Computed values

r2SCAN+U predicts that VPO₄ (I4̄) has a max. atomic moment of 1.49 Bohr magnetons, a μ0M of 0.23 T and a ferromagnetic stabilization energy relative to the lowest competing magnetic order of 2.6 meV per magnetic atom. In the lab, VPO4 (Cmcm) shows an ordered moment of 0.8 μB (for V, 2 K, neutron powder diffraction). r2SCAN+D4 predicts that BiAg₃S₃ (R3m) has a mean atomic volume of 21.4 Å³/atom. r2SCAN+U predicts that Cr₂FeLiO₈ (C2/m) has a density of 3.42 g cm⁻³. r2SCAN+U+rVV10 gives CdMnWBr7 (C2221) a density of 5.16 g cm⁻³ and an energy relative to competing phases of 57 meV/atom.